* Mo3Ti [No. 223]: PET-OMat-S (machine-learned potential) B0 204 GPa
* BeZnSe2 [No. 160], +1% (0001) biaxial strain: r2SCAN meta-GGA electron band mass 0.18 m_e
* 2H-AlP: DFT (PBEsol) (remark: without LO-TO splitting) ω_max(Γ) 434 1/cm
* chalcopyrite AgGaS2 [No. 122]: DFT (PBEsol) (remark: doubtful) lattice parameter c 10.49 Å [measured: c = 10.28 Å]
* antifluorite Mg2Si: rSCAN calculated bandgap 0.4 eV [measured: band gap = 0.77 eV (antifluorite, 0 K, indirect)]
* alpha-NiS: r2SCAN meta-GGA ρph(300 K) in the ab plane 55.34 μΩ-cm, phonon resistivity ρph parallel to c at room temperature 29.36 μΩ-cm, electron-phonon mass enhancement parameter λ 0.718, electron mean free path (EMFP) at room temperature 3.171 nm
* ZnGeN2 [No. 166], -2.4% (0001) biaxial strain: DFT (PBEsol) polycrystalline shear wave velocity 3.971 km s⁻¹, elastic Debye temperature θD 631.8 K
* zinc-blende GaSb, uniaxial strain ∥ [001]: +1%: SevenNet-l3i5+D3(BJ) (machine-learned potential) elastic strain energy 0.285 meV per atom, uniaxial stress (+ tensile, − compressive) 0.335 GPa
* zinc-blende InP [No. 216], pressurized to 2 GPa: Vashishta (force field) mean atomic volume 25 Å³ per atom [measured: InP (F-43m) at ambient pressure: volume = 25.41 Å³/atom (diffraction)]
* ZnSe [Fm-3m]: PW91 mean atomic volume 19 Å³ per atom [measured: ZnSe (F-43m): volume = 22.55 Å³/atom (diffraction)]
* InGaN2 [P3m1], +2.4% biaxial strain in the (0001) plane: DFT (PBEsol) calculated direct band gap 0.292 eV [measured: In0.5Ga0.5N (alloy, wurtzite, P63mc): band gap = 1.75 eV (film, 295 K, optical absorption)]
* AlBN2 [No. 8], +1% (001) biaxial strain, out-of-plane dimension fixed: rev-vdW-DF2 elastic strain energy 2.925 meV per atom, average in-plane stress (σxx + σyy)/2 (tensile > 0) 5.199 GPa